First-principles data

r2SCAN+D3(BJ) gives Pt3MoSe6Te2 (space group Pmm2, orthorhombic) a ρ_calc of 8.884 g cm⁻³, an average nearest-neighbour interatomic distance of 2.559 Å, an a-axis length of 3.530 Å, a b-axis length of 12.05 Å, a length of lattice vector c of 6.195 Å and a Pt-site bond length averaged over the 6 nearest neighbours of 2.617 Å.
PBEsol predicts that WRhCoCu (space group F-43m, cubic) (cell parameters taken from NbRhCoCu) has a magnetic moment per atom of 0.20 μB per atom.
optB88-vdW predicts that C16H6S6 (space group C2/c, monoclinic) (at 1.5 gigapascals) has a theoretical band gap of 1.28 eV.
r2SCAN predicts that CdSiSbAs (space group I212121, orthorhombic) has a harmonic average of the effective mass of holes over crystal directions of 0.107 mₑ.
PBEsol gives Sc2BC2 (space group I4/mmm, tetragonal) ((001) plane strained biaxially by +0.75%) a mean atomic volume of 11.7 A^3/atom.
In the lab, LaC2 (phase not stated) shows a band gap of 0 eV (a metal, no gap). BLYP predicts that lanthanum dicarbide (space group C2/m, monoclinic) has a theoretical band gap of 0.00 eV.
As measured, Y2SiO5 (C2/c) has a volume of 13.32 Å³/atom (diffraction). r2SCAN predicts that Y2SiO5 (space group Pnma) has a mean atomic volume of 14.9 A^3/atom.
r2SCAN predicts that Ge4STe3 (space group R3m) has a mean atomic volume of 26.5 A^3/atom.